CaSc₂TiO₆ (space group Imm2, #44) / PBEsol / E_form: -3.32 eV per atom
ZnCr2O4 (space group I41/amd) / r2SCAN / volume: 10.3 Å3/atom [expt.: ZnCr2O4 (Fd-3m): volume 10.32 Å³/atom (298 K, diffraction)]
GaAlN2 (space group Cm), +0.5% uniaxial strain along [010] / PBEsol / largest Ga–ligand distance in the first coordination shell: 1.963 Å / average strain perpendicular to the loading direction: -0.124 %
TiNb₃C₂N₂ (space group P3m1, #156), +1% biaxial strain in the (0001) plane, other dimensions held / r2SCAN / density of states within about 0.4 eV of the Fermi energy: 0.483 states/eV per atom / E(ε) − E(0): 4.489 meV/atom / mean in-plane normal stress in the tension-positive convention: 6.657 GPa
HfSiN₂O (space group Cc, #9) / SevenNet-0+D3(BJ) (machine-learned potential) / bulk modulus B_0: 130 GPa
Ba₂HgAl₂O₆ (space group R3̄m, #166) / PBEsol (remark: doubtful) / hole conductivity effective mass (directional harmonic mean): 1.297 m_e
MoFe2Al (space group I4/mmm) / SevenNet-l3i5 (machine-learned potential) (remark: doubtful) / G_H: 53.17 GPa / Hill-averaged Young's modulus: 148.2 GPa / Poisson's ratio from the Hill-averaged bulk and shear moduli: 0.394 / polycrystalline longitudinal sound velocity: 6.249 km s⁻¹ / transverse elastic wave velocity in the polycrystal: 2.617 km s⁻¹ / θ_D from elastic constants: 379.2 K
yttrium orthoaluminate (space group Imma, #74) / LDA (remark: doubtful: it includes the strain energy of another functional's geometry) / E_form: -3.73 eV per atom [expt.: YAlO3 (perovskite, Pnma): formation enthalpy -1813.4 kJ/mol (298 K)]
ordered GaP₀.₅As₀.₅ (space group P4̄m2, #115), on the lattice of In2PAs / GFN1-xTB (tight binding) (remark: without LO-TO splitting) / highest Γ-point phonon frequency: 231 cm-1
C40 vanadium disilicide, -4.5% biaxial strain in the (10-10) plane / r2SCAN / lattice parameter c: 6.037 Å / mass density: 5.102 g/cm^3 / average nearest-neighbour interatomic distance: 2.379 Å / shortest V–X distance (X in the first shell): 2.395 Å / largest V–ligand distance in the first coordination shell: 2.716 Å / out-of-plane strain normal to (101̄0): 1.992 % [expt.: unstrained VSi2 (P6222): density 4.6 g/cm³ (300 K); unstrained VSi2 (hexagonal, P6222): c = 6.359 Å]
ordered Sn₀.₂₅Ge₀.₅₆₂₅Si₀.₁₈₇₅ (space group Cm, #8) / TPSS / volume: 25.7 Å3/atom
ordered MnS₀.₅Se₀.₅ (space group P3m1, #156) / WC (remark: not the ground state) / average Fermi velocity: 1.730 10⁵ m/s / maximum site-projected spin moment: 4.247 μ_B
TiVO₄ (space group Pmc2₁, #26) / r2SCAN / density of states within about 0.4 eV of the Fermi energy: 0.125 states/eV per atom / degree of spin polarisation around E_F: 98.22 % / maximum site-projected spin moment: 1.056 μ_B
PbTiCSe (space group P3m1, #156) / rev-vdW-DF2 / volume: 20.7 Å3/atom
HfNb (space group R-3m) / PET-OMAD-S (machine-learned potential) / E_form: 0.22 eV per atom
ordered W₀.₅Mo₀.₅S₂ (space group P3̄m1, #164), -3% biaxial strain in the (0001) plane / GFN1-xTB (tight binding) (remark: doubtful: it relaxed to a cell whose proportions differ from the given one's by over 8%) / volume: 16.4 Å3/atom
3R-molybdenum disulphide (space group R3m, #160), -1.5% biaxial strain in the (0001) plane / PBE0@PBE / theoretical E_gap: 1.95 eV
tetragonal zirconium dioxide, on the lattice of SnO2 / LDA / hole conductivity effective mass (directional harmonic mean): 1.176 m_e
NbWS₃Te (space group P3m1, #156), -0.8% biaxial strain in the (0001) plane / rev-vdW-DF2 / density of states within about 0.2 eV of the Fermi energy: 0.470 states/eV per atom
Fe₂PtNi₅ (space group Pmmm, #47), -3% biaxial strain in the (001) plane, other dimensions held / PBE / density of states within about 0.2 eV of the Fermi energy: 0.806 states/eV per atom / degree of spin polarisation around E_F: -58.38 % / maximum site-projected spin moment: 2.892 μ_B / E(ε) − E(0): 32.51 meV/atom / mean in-plane normal stress in the tension-positive convention: -15.54 GPa
MgSn₅O₆ (space group Cm, #8), at 6 GPa / PBE (remark: doubtful: the gap is so narrow that the bands may be crossed or inverted) / theoretical E_gap: 0.14 eV
L10 iron palladium (space group P4/mmm, #123), at 1.5 GPa / SCAN / theoretical E_gap: 0.00 eV
L10 NiFe (space group P4/mmm), +0.5% uniaxial strain along [100] / LDA / density of states within about 0.2 eV of the Fermi energy: 0.662 states/eV per atom / average Fermi velocity: 4.340 10⁵ m/s / degree of spin polarisation around E_F: -44.91 % / maximum site-projected spin moment: 2.583 μ_B [expt.: unstrained Fe0.5Ni0.5 (alloy, Fm-3m): ordered moment 2.54 μB (single crystal, for Fe, 300 K, disordered, neutron scattering)]
CdZn4Se5 (space group I-4m2), +1.6% uniaxial strain along [110] / PBE+D3 / theoretical E_gap: 0.90 eV [expt.: Cd0.2Zn0.8Se (alloy, zincblende, F-43m): band gap 2.37 eV (film, 300 K, spectroscopic ellipsometry)]